Simulation summary

1. triclinic Sn$_{2}$Ta$_{2}$O$_{7}$ (space group P1): r2SCAN+rVV10 modulus of rigidity (G) 48 GPa, modulus of elasticity in tension 120 GPa
2. tetragonal Ac$_{3}$Ni$_{4}$Rh$_{2}$B$_{6}$C$_{3}$ (space group I4/mmm), (112) surface plane, NSP calculation: PBEsol specific surface energy 1.5 J/m2
3. cubic Mg$_{2}$Sn$_{3}$Se$_{5}$S$_{3}$ (space group P2$_{1}$3), (100) surface plane: r2SCAN+rVV10 ionisation energy 6.0 eV
4. rhombohedral RuB$_{2}$ (space group R$\bar{3}$m): r²SCAN bulk elastic modulus 309 GPa [experiment: RuB2 (Pmmn): bulk modulus = 281 GPa (X-ray diffraction under pressure)]
5. tetragonal Nb$_{4}$WC$_{5}$ (space group I4/m): r²SCAN bulk elastic modulus 326 GPa
6. hexagonal ScMnSi (space group P$\bar{6}$2m): r²SCAN modulus of rigidity (G) 74 GPa, modulus of elasticity in tension 176 GPa
7. Rb2Sn2O3 (space group R-3m): r²SCAN density ρ 4.63 g/cm3, energy above the convex hull of competing phases -61 meV/atom, atomization energy per atom 3.91 eV per atom
8. tetragonal AcSi$_{2}$ (space group I4$_{1}$/amd): r2SCAN+rVV10 density ρ 6.61 g/cm3, energy above the convex hull of competing phases -44 meV/atom, atomization energy per atom 5.12 eV per atom, DOS at E$_{F}$ 0.39 per eV per atom
9. CaHf2N3 (space group Immm): r2SCAN+rVV10 volume 12 Å3/atom
10. SrZrTiO5 (space group C2/c): r²SCAN electron self-trapping energy 0.69 eV, electron polaron level depth (E$_{CBM}$ − ε$_{pol}$) 1.91 eV, E$_{ST}$ (electron localised on a metal or metalloid) 0.69 eV
11. orthorhombic Ba$_{2}$InSb$_{2}$F (space group P2$_{1}$2$_{1}$2$_{1}$), (111) surface plane: r2SCAN+rVV10 (remark: may be polar) specific surface energy 0.7 J/m2
12. tetragonal Ba$_{7}$Hf$_{4}$Nb$_{2}$O$_{19}$ (space group I4/mmm), (001) surface plane: r²SCAN specific surface energy 0.6 J/m2
13. monoclinic ZnNiSi$_{2}$O$_{6}$ (space group C2/c), (010) surface plane: r2SCAN+U specific surface energy 1.0 J/m2
14. ScSn (space group Cmcm), (010) surface: r²SCAN (remark: on (010), next to Sc and Sn) energy of dissociatively adsorbed H$_{2}$ with adjacent fragments, using the r²SCAN functional 0.28 eV
15. tetragonal TiNbWPb (space group P4/nmm): r²SCAN volume 20 Å3/atom
16. trigonal Zr$_{3}$Ni$_{5}$Pt$_{4}$ (space group P$\bar{3}$m1): r²SCAN magnetic moment per atom 0.0 μB per atom
17. monoclinic VReSi4(10-1) surface (space group C2/m): r²SCAN specific surface energy 2.1 J/m2
18. Fe3Al2 (space group Pmmm), (051) surface: r²SCAN specific surface energy 1.8 J/m2
19. irarsite (IrAsS) (space group P213): HSE06 volume 16 Å3/atom
20. Zr2AgH3 (space group P4/mmm): r²SCAN (remark: the magnetic order is undecided) magnetic moment per atom 0.0 μB per atom
21. K2ReO4 (space group I4/mmm): r²SCAN bulk elastic modulus 79 GPa
22. monoclinic In$_{5}$P$_{8}$S$_{5}$ (space group C2): optB86b-vdW volume 24 Å3/atom
23. Pd2Cu9Au2Zn3Sb2 (space group P4mm), (001) surface: RPBE sulfur adsorption energy calculated with the RPBE functional 0.35 eV
24. cubic Ag$_{2}$Ru$_{2}$O$_{7}$ (space group Fd$\bar{3}$m): r²SCAN bulk elastic modulus 175 GPa